Simulation summary

Ca₂ZnN₂ (I4/mmm, #139), (001) in-plane biaxial strain of -0.8% | GGA-PBE | V/N 16.1 Å³/atom; vs expt.: unstrained Ca2ZnN2 (I4/mmm): volume 16.26 Å³/atom (diffraction)
L1₁-ordered PtCu, (0001) in-plane biaxial strain of +2% | GGA-PBE | V/N 14.3 Å³/atom